First-principles data

Compound  Space group  Case  lab value  Theory  Remark  Heat of formation [eV per atom]
orthorhombic GaInN₂  Pmn2₁  -  -  DFT (PBE)  -  -0.1
rhombohedral Fe₆Ge₃LiSi  R3m  -  -  PET-OMat-S (machine-learned potential)  -  -0.2
cubic NbRu₂Ti  Fm3̄m  -  -  DFT (PBEsol)  -  -0.5
cubic AuCuSe₈Zr₄  F4̄3m  -  -  r2SCAN meta-GGA  doubtful: it includes the strain energy of another functional's geometry  -1.2
rock-salt HfC  Fm-3m  -  formation enthalpy -208 kJ/mol (fcc metal sublattice, 298 K)  r2SCAN meta-GGA  doubtful: it includes the strain energy of another functional's geometry  -1.1
Ta2As3P  Cm  -  -  r2SCAN meta-GGA  doubtful: it includes the strain energy of another functional's geometry  -0.6
hexagonal PdSe  P6₃/mmc  -  -  BLYP  doubtful: it includes the strain energy of another functional's geometry  -0.2
orthorhombic GeO₄Sn  Cmmm  -  -  r2SCAN meta-GGA  doubtful: it includes the strain energy of another functional's geometry  -1.8
hexagonal GeHf₃Rh₃Si₂  P6̄  -  -  DFT-LDA  doubtful: it includes the strain energy of another functional's geometry  -1.0
rhombohedral Al₂As₃Ga₂Sb  R3m  -  -  PET-MAD-S 1.6 (machine-learned potential)  -  -0.4
Al4AsP3  P-43m  -  -  r2SCAN meta-GGA  -  -0.7
monoclinic In₄SSe₃  Cm  -  -  PBE+D3(BJ)  -  -0.5
Mg2SnZn3S3Se3  P31m  -  -  DFT-LDA  doubtful: it includes the strain energy of another functional's geometry  -0.7
hexagonal GaGePt₆Si  P6̄  -  -  r2SCAN meta-GGA  -  -0.5
TiGeSi  P21/c  -  -  DFT (PBEsol)  -  -0.6
monoclinic AgP₂Se₆V  C2  two-dimensional (2D) nanosheet, 1 layer  -  r2SCAN+D3(BJ)  doubtful: the cells may differ in a second way, such as a distortion that only some of them made, so their differences needn't come from the stated change  -0.3
rhombohedral Hf₃N₈Si₃  R3  -  -  DFT (PBEsol)  -  -1.3
YIn2AlO6  R3  -  -  r2SCAN meta-GGA  -  -2.7
monoclinic GeHfO₈Zr₂  P2/m  -  -  SevenNet-l3i5 (machine-learned potential)  -  -2.9
β-B₂Mo  R3̄m  -  B2Mo (hexagonal, P6/mmm): formation enthalpy -96.2 kJ/mol (298 K)  PBE+rVV10L  doubtful: it includes the strain energy of another functional's geometry  -0.5
trigonal CoNiPd  P3m1  -  -  PET-OMat-S (machine-learned potential)  -  0.1
monoclinic NiPd₃Pt₄Si₈  Pm  -  -  PET-OMat-S (machine-learned potential)  -  -0.6
MnFe  P4/mmm  -  -  AM05  doubtful: it includes the strain energy of another functional's geometry  0.0
tetragonal Ag₃CuHf₂Sc₂  I4mm  -  -  LAK  doubtful: it includes the strain energy of another functional's geometry  0.1
orthorhombic NbS₈TaW₂  Pmm2  -  -  rev-vdW-DF2  doubtful: it includes the strain energy of another functional's geometry  -1.1
monoclinic Br₃I₅Mg₄  Cm  -  -  MACE-MPA-0+D3(BJ) (machine-learned potential)  -  -1.5
Janus PtSSe  -  two-dimensional (2D) nanosheet, 1 layer  -  DFT-LDA  doubtful: it includes the strain energy of another functional's geometry  -0.3
demicheleite-(I) (BiIS)  -  -  formation enthalpy -121.2 kJ/mol, or -0.4187 eV/atom (powder, 298 K, EMF with an ionic-liquid electrolyte)  MACE-MPA-0+D3(BJ) (machine-learned potential)  -  -0.7
orthorhombic MoTaW  Fmm2  -  -  DFT (PBE)  -  -0.1
hexagonal LiPt  P6̄m2  -  -  DFT (PBEsol)  doubtful: it includes the strain energy of another functional's geometry  -0.5
monoclinic Ga₃InSe₄  Pm  -  -  PET-OMat-S+D3(BJ) (machine-learned potential)  -  -0.5
orthorhombic Cd₂F₆Hg  Immm  -  -  PBE+D3  doubtful: it includes the strain energy of another functional's geometry  -2.1